half-Heusler TiPdGe / r²SCAN / V/N 17 Å³/atom [experiment: TiPdGe (P-62m): volume 15.52 Å³/atom (293 K, diffraction)]
aluminium arsenite (AlAsO3) (space group Pnma), (010) surface / r²SCAN / E_surf 0.2 J/m²
BaCd (space group Pm-3m) / the RPA on formation and cohesion (on r²SCAN's orbitals) / cohesive energy E_coh from ACFDT-RPA 1.72 eV/atom / ΔE_f^RPA -0.311 eV/atom
BaSrO2 (space group R-3m) / r²SCAN+rVV10 / shear elastic modulus 47 GPa / Young modulus 120 GPa